Calculated properties

| Formula | Space group | Case | Method | Volume per atom [Å³/atom] | experimental value |
|---|---|---|---|---|---|
| trigonal GeSi3C3Sn | P3m1 | (11-20) in-plane biaxial strain of -1.2% | DFT-PBE | 14 | - |
| AlBN2 | R3m | - | PET-OMat-S (machine-learned potential) | 8 | - |
| trigonal InGa3Se2S2 | P3m1 | under 3 GPa pressure | PET-OMat-S+D3(BJ) (machine-learned potential) | 22 | - |
| monoclinic NbNiGe2Si2 | C2 | - | PET-OMAD-S (machine-learned potential) | 14 | - |
| rhombohedral MgSnCSe | R3m | -2.4% uniaxial strain parallel to [11-20] | DFT-PBEsol | 21 | - |
| rhombohedral ordered Ga0.5Al1.5O3 | R32 | - | DFT-PBE | 9 | - |
| Co5Pd3 | C2/m | -1.5% uniaxial strain along [010] | PET-OMat-S (machine-learned potential) | 13 | - |
| hexagonal MoSSe | P6_3mc | (0001) in-plane biaxial strain of +1.6% | rev-vdW-DF2 | 20 | - |
| rhombohedral ordered In1.5Ga0.5O3 | R3 | (0001) in-plane biaxial strain of +1.2% | r²SCAN+D3(BJ) | 12 | - |
| WAg | Pmma | - | DFT-PBE | 17 | - |
| trigonal WSiC2 | P3m1 | (0001) in-plane biaxial strain of -3.6% | DFT-PBEsol | 11 | - |
| lonsdaleite Ge | - | (10-10) in-plane biaxial strain of -1.6% | optB86b-vdW | 23 | unstrained Ge (Fd-3m): volume 22.64 Å³/atom (298 K, diffraction) |